Calculated properties

We ran HSE06 on a neutral Si vacancy in Cs2SiH6 in Fm-3m (36-atom cell) and found that its calculated maximum gap around the Fermi energy is 2.742 eV and its calculated ε(lowest unoccupied) − ε(highest occupied) is 2.742 eV. When a (110) film of HfPd2In (about 10 Å thick, with Sn for the outermost In) is calculated with HSE06, the vacuum work function is 4.3 eV. When a neutral Mg vacancy defect (VMg) in Au2MgO4 in C2/c (28-atom cell) is calculated with PBEsol (remark: doubtful: it relaxed to a cell whose proportions differ from the given one's by over 8%), the calculated maximum gap around the Fermi energy is 1.542 eV and the calculated ε(lowest unoccupied) − ε(highest occupied) is 0.000 eV. When BaSrNiMoO6 in F-43m is calculated with HSE06, the calculated bandgap is 3.0 eV. When Sc-site In (InSc) in Zr3Sc2N4 in P-3m1 (1 in 8) is calculated with MS-PBEl (remark: doubtful: it includes the strain energy of another functional's geometry), the ΔE_sub is 5.6 eV. We ran r2SCAN on the (0 1 0) surface plane of VTa2O6 in C2/m (5.6 Å film) and found that its max. atomic spin moment ms is 2.355 μ_B. When a (10-10) thin film of Ir3Ti4 (about 13 Å thick, with Nb for the outermost Ti) is calculated with r2SCAN (remark: doubtful: the average over energy may be far from the value at the Fermi level itself, and can even change the other way), the density of states N(E) averaged over approximately EF ± 0.2 eV is 0.680 states/eV per atom. We ran r2SCAN on Tl2PdBr5Cl in I4mm and found that its atomic volume is 30 A^3/atom. When an isolated sheet of ScI3 in R-3 (2 layers) is calculated with HSE06+D3, the calculated Eg (direct) is 3.431 eV. We ran PBEsol on MoW2Nb2Ta in Cmmm and found that its incompressibility is 248 GPa. We ran LDA on AgYCaSrSe4 in P2/m (remark: doubtful: it includes the strain energy of another functional's geometry) and found that its formation energy referenced to the P2/m phases of Ca2YAgSe4 and Sr2YAgSe4 is -6.421 meV/atom. When Hg-site Au (AuHg) (site 2 of 2) in HgMgSe2 in P1 (25% Au) is calculated with r2SCAN, the total magnetic moment per cell is 1 μ_B and the max. atomic spin moment ms is 0.295 μ_B. We ran vdW-DF-cx on Os3O6Br5Cl in Fmm2 (remark: doubtful: the average over energy may be far from the value at the Fermi level itself, and can even change the other way) and found that its density of states N(E) averaged over approximately EF ± 0.4 eV is 0.680 states/eV per atom. When a (101) film of VMo4Si3 (about 11 Å thick (on the ordered crystal's own axes)) is calculated with vdW-DF-cx, the vacuum work function is 4.2 eV. When the (0 1 0) surface plane of FeMnS3 in P21/m (4.8 Å film) is calculated with LDA (remark: doubtful), the density of states N(E) averaged over approximately EF ± 0.2 eV is 0.566 states/eV per atom, the near-EF spin polarization is -14.07 % and the max. atomic spin moment ms is 1.780 μ_B. When Co-site Ir (IrCo) (site 2 of 2) in NiCo4Si10 in I4/mmm (25% Ir) is calculated with rev-vdW-DF2, the density of states N(E) averaged over approximately EF ± 0.4 eV is 0.286 states/eV per atom. When Al8WHf3 in Cm is calculated with r²SCAN+SOC, the density of states N(E) averaged over approximately EF ± 0.4 eV is 0.454 states/eV per atom. We ran revTPSS on In3Ga2Al3N8 in Cmm2 and found that its calculated maximum gap around the Fermi energy is 1.016 eV and its calculated ε(lowest unoccupied) − ε(highest occupied) is 1.016 eV. We ran HSE06 on a neutral C vacancy defect (VC) (next to 3 Nb and 3 Ta) in TiNb2Ta3C6 in P-1 (24-atom cell, from the pure elements) (remark: doubtful: it includes the strain energy of another functional's geometry) and found that its defect formation enthalpy ΔHf is 0.4 eV. We ran B1WC on Al2SiO5 in Cmcm and found that its calculated bandgap is 7.4 eV. Experiment gives Al2SiO5 (Pnma) a band gap of 9.1 eV (single crystal, XPS valence edge plus core-level electron energy loss onset). We ran r2SCAN on a neutral Ge vacancy defect (VGe) (next to 2 Ge and 8 Ti) in WTi4Ge3 in C2/c (32-atom cell) and found that its mean outward relaxation of the nearest neighbours around the defect is -0.038 Å and its max. displacement of host atoms is 0.116 Å. We ran TPSS on the (1 1 0) surface plane of NbCa2N3 in C2/c (10.8 Å film) and found that its electron affinity is 1.1 eV. When the (1 0 0) surface plane of PdHf2Si2 in Immm (7.6 Å film) is calculated with MS0, the vacuum work function is 4.0 eV. We ran r2SCAN on Al7P3As4 in Cm and found that its calculated maximum gap around the Fermi energy is 1.758 eV and its calculated ε(lowest unoccupied) − ε(highest occupied) is 1.758 eV.